First-principles data

Compound	Space group	System	Functional	Remark	Result	expt.
TmFe8Si4	I4/mmm	-	r2SCAN	-	ρ 7.38 g/cc; E_compound − E_competing phases 72 meV/atom; DOS at the Fermi level 0.51 per eV per atom	-
Tl2Cd3Te4	Pm	no spin	r²SCAN+rVV10	-	ρ 6.83 g/cc; cohesive energy of the solid 2.51 eV per atom	-
antipolar orthorhombic hafnium dioxide	-	-	r2SCAN	-	modulus of elasticity in shear 124 GPa; Young's modulus of elasticity 317 GPa	HfO2 (P21/c): shear modulus = 109.2 GPa (powder, sonic resonance at room temperature); HfO2 (monoclinic, P21/c): Young's modulus = 240 GPa (298 K)
TcTe2O6(110) surface	I4cm	-	r2SCAN	may be polar	surface formation energy 0.78 J/m2	-
Cu2Mg2O3	Pmm2	-	r2SCAN	-	largest site-resolved magnetic moment 0.57 Bohr magnetons; Js 0.00 T; modulus of the electron spin polarization P(EF) 0.00 %; energy advantage of parallel spin alignment over the best alternative arrangement -39 meV per magnetic atom	-
Nb2CuAl3	P63/mmc	-	r2SCAN	-	modulus of elasticity in shear 121 GPa; Young's modulus of elasticity 292 GPa	-
YRhZn	Pnma	-	r2SCAN	-	computed energy band gap 0.00 eV	-
Fe2Ga2Te5	P-1	-	r²SCAN+rVV10	-	cell volume per atom 28.7 Å3/atom	-
Ta6Mn23	Fm-3m	-	r2SCAN	-	magnetization M 0.86 Bohr magnetons per atom	-
FeRu2RhAl5(010) surface	Cmcm	-	r2SCAN	-	work function φ 3.15 eV	-
Ti2W2C3	R-3m	-	r2SCAN	-	cell volume per atom 11.1 Å3/atom	-
Y2ZnGeO6	C2/c	-	r2SCAN	-	magnetization M 0.00 Bohr magnetons per atom	-
BeCN2	R-3m	-	r2SCAN	-	formation enthalpy -0.27 eV per atom	-
Sr3CoNbN4	P-1	-	r2SCAN	-	ρ 4.74 g/cc; E_compound − E_competing phases 47 meV/atom; cohesive energy of the solid 4.98 eV per atom	-
Ti2VCo3H5	P4/nmm	-	r2SCAN	-	modulus of elasticity in shear 74 GPa; Young's modulus of elasticity 195 GPa	-
InC2	Immm	-	r²SCAN+rVV10	-	formation enthalpy 0.23 eV per atom	-